{"formula": "Hf3SeS4Te", "sg": "P1", "xc": "DFT (LDA)", "remark": "doubtful: it includes the strain energy of another functional's geometry", "energy of formation [eV per atom]": -1.47}
{"formula": "NbRhSn", "sg": "F-43m", "case": "+1.5% uniaxial strain along [111]", "xc": "r2SCANh", "calculated smallest direct gap [eV]": 1.552}
{"formula": "In2BiSbS2", "sg": "Cm", "case": "-3% uniaxial strain along [010], other dimensions held", "xc": "r2SCAN+D3(BJ)", "remark": "without LO-TO splitting", "top optical phonon [cm⁻¹]": 282}
{"formula": "La2Ru3Pt", "sg": "R-3m", "xc": "SevenNet-0 (machine-learned potential)", "volume [Å³ per atom]": 19.4}
{"formula": "molybdenum diboride", "sg": "P63/mmc", "xc": "DFT-HSE06", "energy of formation [eV per atom]": -0.46, "lab value": "MoB2 (hexagonal, P6/mmm): formation enthalpy -96.2 kJ/mol (298 K)"}
{"formula": "LiZrPdIn", "sg": "F-43m", "xc": "TASK", "mean electron mass [electron masses]": 0.84}
{"formula": "Ca2La4Sn2ON", "sg": "I4/mmm", "xc": "SevenNet-l3i5 (machine-learned potential)", "volume [Å³ per atom]": 25.5}
{"formula": "Pb4CdTe5", "sg": "R-3m", "xc": "PET-OMAD-S (machine-learned potential)", "shear modulus (Hill average) [GPa]": 16.10, "Young's modulus (Hill average) [GPa]": 42.89, "elastic constant C11 [GPa]": 61.16, "elastic constant C12 [GPa]": 32.23, "elastic constant C13 [GPa]": 35.35, "elastic constant C33 [GPa]": 55.10}
{"formula": "LiGeP", "sg": "R3m", "xc": "BEEF-vdW", "elastic constant C11 [GPa]": 86.59, "elastic constant C12 [GPa]": 18.61, "elastic constant C13 [GPa]": 6.81, "elastic constant C33 [GPa]": 122.8, "elastic constant C44 [GPa]": -157.2}
{"formula": "tetragonal silicon disulfide", "xc": "SG4", "volume [Å³ per atom]": 21.6, "lab value": "volume 21.34 Å³/atom (diffraction)"}
{"formula": "CoPt", "sg": "Pmma", "xc": "r2SCAN-L", "volume [Å³ per atom]": 13.5, "lab value": "CoPt (P4/mmm): volume 13.34 Å³/atom (diffraction)"}
{"formula": "PtAg3", "sg": "Pm-3m", "case": "+2% uniaxial strain along [001]", "xc": "DFT (LDA)", "lowest optical phonon at the zone centre (negative if imaginary) [cm⁻¹]": 117.8}